Crystal	Symmetry	Case	Theory	Remark	Result	measured
C14H12O8S4	No. 2	uniaxially strained by +0.5% along [001]	r2SCAN+D3(BJ)	-	cell parameter a 6.824 Å; cell parameter along the b axis 7.755 Å; lattice parameter c 8.412 Å; density 1.724 g/cm^3; average nearest-neighbor distance ⟨d_NN⟩ 1.250 Å; min. S–1NN distance 1.735 Å	C14H12O8S4 (P-1): a = 6.867, b = 7.878, c = 8.434 Å (single crystal, 100 K, single-crystal X-ray diffraction, on the paper's own axes)
Ag1 Ir1 Ni2 O6	No. 146	-	r²SCAN	doubtful	cell parameter a 5.137 Å; lattice parameter c 13.94 Å; density 8.034 g/cm^3; average nearest-neighbor distance ⟨d_NN⟩ 1.973 Å	-
C16H8N2	P-1	at 2 GPa	r2SCAN+D3(BJ)	-	cell parameter a 3.563 Å; cell parameter along the b axis 8.019 Å; lattice parameter c 8.791 Å; density 1.610 g/cm^3; average nearest-neighbor distance ⟨d_NN⟩ 1.168 Å; min. H–1NN distance 1.079 Å	C16H8N2 (P-1): a = 3.798, b = 8.391, c = 9.099 Å (103 K, X-ray diffraction, on the paper's own axes)
Mn1 O6 Pb1 Te1	No. 149	-	r²SCAN	not the ground state	cell parameter a 5.098 Å; lattice parameter c 5.436 Å; density 6.592 g/cm^3; average nearest-neighbor distance ⟨d_NN⟩ 1.980 Å	a = 5.101 Å (powder X-ray diffraction); Mn1 O6 Pb1 Te1 (kuranakhite, orthorhombic): density = 6.66 g/cm³ (X-ray density)
Cd1 Hg1 Te4 Zn2	No. 8	(001) plane strained biaxially by +1%	r²SCAN	-	cell parameter a 15.08 Å; cell parameter along the b axis 4.521 Å; lattice parameter c 7.681 Å; density 6.155 g/cm^3; average nearest-neighbor distance ⟨d_NN⟩ 2.705 Å; min. Cd–1NN distance 2.805 Å	-
Mo2 Nb1 W4	No. 8	-	r²SCAN	-	cell parameter a 18.32 Å; cell parameter along the b axis 4.499 Å; lattice parameter c 2.753 Å; density 15.01 g/cm^3; average nearest-neighbor distance ⟨d_NN⟩ 2.728 Å; lattice angle β of the conventional cell 95.82 degrees	-
Ba5YC6	C2/m	at 1 GPa	PBEsol	-	cell parameter a 6.724 Å; cell parameter along the b axis 11.97 Å; lattice parameter c 6.942 Å; density 5.393 g/cm^3; average nearest-neighbor distance ⟨d_NN⟩ 2.567 Å; min. Ba–1NN distance 2.755 Å	-
Pt4AgPdGe2	Cm	-	PBEsol	-	cell parameter a 7.618 Å; cell parameter along the b axis 7.777 Å; lattice parameter c 5.562 Å; density 15.58 g/cm^3; average nearest-neighbor distance ⟨d_NN⟩ 2.515 Å; lattice angle β of the conventional cell 132.5 degrees	-
Al3 Ga5 N4 P4	No. 160	-	r²SCAN	-	cell parameter a 3.508 Å; lattice parameter c 69.58 Å; density 4.095 g/cm^3; average nearest-neighbor distance ⟨d_NN⟩ 2.081 Å	-
Ag1 Al3 In1 Ru2	No. 38	(001) plane strained biaxially by +1.2%	r²SCAN	-	cell parameter a 4.692 Å; cell parameter along the b axis 4.685 Å; lattice parameter c 19.89 Å; density 7.683 g/cm^3; average nearest-neighbor distance ⟨d_NN⟩ 2.635 Å; min. Ag–1NN distance 2.699 Å	-
Co2 Ti1 Zr1	No. 225	(111) plane strained biaxially by -0.8%	r²SCAN	-	cell parameter a 6.193 Å; density 7.187 g/cm^3; average nearest-neighbor distance ⟨d_NN⟩ 2.671 Å; min. Zr–1NN distance 2.676 Å; maximum distance from Zr to its first-shell neighbors 2.700 Å; strain perpendicular to the (111) plane 0.722 %	-
F6 Mo1 Ra1	No. 166	(11-20) plane strained biaxially by -2%	r²SCAN	-	cell parameter a 7.559 Å; lattice parameter c 7.304 Å; density 5.912 g/cm^3; average nearest-neighbor distance ⟨d_NN⟩ 2.060 Å; min. F–1NN distance 1.939 Å; maximum distance from F to its first-shell neighbors 1.971 Å	-